DFT results

| formula | symmetry | system | method | result | measured |
|---|---|---|---|---|---|
| TiSrI2 | P-3m1 | - | PBEsol | density of electronic states g(E) within roughly 0.2 eV on either side of the Fermi level 0.843 states/eV per atom; average Fermi velocity 2.201 10⁵ m/s | - |
| Sr2NCl | R-3m | (0001) biaxial strain, ε = +1% | PBEsol | V/N 22.8 Å^3/atom | unstrained Sr2NCl (R-3m): volume = 22.81 Å³/atom (diffraction) |